Simulation summary

We ran CHGNet 0.3.0 (machine-learned potential) on the (0001) surface of tistarite (Ti₂O₃) (film 6.9 angstroms in thickness) and found that its surface energy σ is 0.76 J/m2.

We ran HSE06@PBE on a free-standing 2D crystal of α-GeS (1-layer-thick film) and found that its electron affinity χ is 3.02 eV. Experimentally, GeS (Pnma) has an electron affinity of 4.11 eV (photoemission ionisation energy minus band gap).

We ran DFT-r2SCAN on Ta6CN2 (space group P-31m) and found that its a-axis length is 5.331 angstrom, its c-axis lattice parameter is 4.933 angstrom, its mass density is 15.40 g/cm³, its mean NN distance is 2.162 angstrom and its average distance between Ta and its 3 nearest neighbours is 2.165 angstrom.

We ran PET-OMAD-S (machine-learned potential) on Ga₃Al₂AsSb₄ (space group Cm) and found that its VRH shear modulus G is 28.88 GPa and its Hill Young's modulus EH is 73.02 GPa.

When a neutral vacant Se site (next to 3 Mo) in MoVS₂Se₂ (space group P3m1) (24-atom supercell) is calculated with DFT-r2SCAN, the density of states within about 0.4 eV of the Fermi energy is 0.224 states/eV per atom, the spin polarization near EF is -24.26 %, the total magnetic moment per cell is 3.449 μ_B and the largest local spin magnetic moment μ_spin is 0.945 μ_B.

When In₃Al₂PAs₄ (space group Cm) is calculated with DFT-PBE, the V/N is 26.2 A^3/atom.

When a free-standing 2D crystal of In₃Al₂GaSe₆ is calculated with DFT-PBEsol, the mean NN distance is 2.504 angstrom, the vertical distance between the top and bottom atoms is 5.280 angstrom, the a-axis length is 3.853 angstrom, the b-axis lattice constant is 20.06 angstrom, the average distance between Ga and its 4 nearest neighbours is 2.519 angstrom and the average distance between Al and its 4 nearest neighbours is 2.478 angstrom.

When a (001)-oriented rock-salt PbSe surface (space group Fm3̄m) (film 12.4 angstroms in thickness) is calculated with DFT-r2SCAN, the electron affinity χ is 3.27 eV. In the lab, PbSe (Fm-3m) shows an electron affinity of 4.2 eV.

We ran revPBE on a (112̄0)-oriented ordered Sc₀.₅Al₀.₅N surface (space group P3m1) (film 8.3 angstroms in thickness) (remark: doubtful: it includes the strain energy of another functional's geometry) and found that its surface energy σ is 1.37 J/m2.

When CoNiCd₂Sb₈ (space group P1̄) is calculated with WC, the V/N is 23.6 A^3/atom.

We ran DFT-PBEsol on the (101) surface of CoNiSi4 (space group P4/mmm) (9.2 Å film) and found that its workfunction is 5.07 eV.

We ran r2SCAN+D3(BJ) on substitutional P on the S site (site 2 of 4) in TiMoS₄ (space group R3m) (substitution level 1/16) and found that its a-axis length is 3.259 angstrom, its c-axis lattice parameter is 35.34 angstrom, its mean distance between the dopant and its 3 nearest neighbours is 2.405 angstrom and its volumetric strain based on volume per atom is -1.270 %.

We ran DFT-PBE on the (10-10) surface of wurtzite CdS (space group P63mc) (10.7 Å film) and found that its electron affinity χ is 4.39 eV. Measurements on CdS (P63mc) find an electron affinity of 4.5 eV (n-type).

We ran PBE0@PBE on a free-standing 2D crystal of GaSBr (space group Pmmn) (1-layer-thick film) and found that its computed direct band gap is 3.125 eV.

When a (101̄0)-oriented LiMg₂ surface (space group P3̄m1) (film 8.2 angstroms in thickness) is calculated with DFT-PBEsol, the workfunction is 3.53 eV.

We ran DFT (LDA) on substitutional Zr on the Hf site in D023 HfAl₃ (space group I4/mmm) (12.5% Zr-doped) and found that its density of states within about 0.4 eV of the Fermi energy is 0.277 states/eV per atom.

When a (101̄1)-oriented CaMg₂Sb₂ surface (space group P3̄m1) (film 10.6 angstroms in thickness) is calculated with DFT-HSE06, the IP is 5.27 eV.

When a free-standing 2D crystal of SnPb₃O₄ (space group I4mm) (1-layer-thick film) is calculated with PBE0@PBE, the computed direct band gap is 3.967 eV.

We ran DFT-r2SCAN on substitutional I on the Se site (site 4 of 8) in NbW₂MoSe₈ (space group P3m1) (substitution level 1/24) and found that its density of states within about 0.4 eV of the Fermi energy is 0.263 states/eV per atom.

We ran RPBE on substitutional In on the Si site (3-fold site) in Si₂CGe (space group Pmn2₁) (12.5% In-doped) and found that its density of states within about 0.4 eV of the Fermi energy is 0.093 states/eV per atom.

We ran PET-OMAD-S+D3(BJ) (machine-learned potential) on 3R-WS2 (space group R3m) and found that its heat of formation is -1.03 eV/atom. Experimentally, WS2 (hexagonal, P63/mmc) has a formation enthalpy of -259.4 kJ/mol (298 K).

We ran PBE+D3 on a (100)-oriented GaB₂As₃ surface (space group Imm2) (film 5.4 angstroms in thickness) and found that its IP is 5.31 eV.

We ran DFT-PBEsol on substitutional Ba on the Sr site in cubic SrTiO₃ (substitution level 1/8) (remark: doubtful: the cell's symmetry or starting geometry may have kept it from a lower structure) and found that its ΔE_sub is 0.31 eV.

We ran HSE06@PBE on a sheet of Ge2SSe (space group P21/m) (2 layers) and found that its electron affinity χ is 3.28 eV.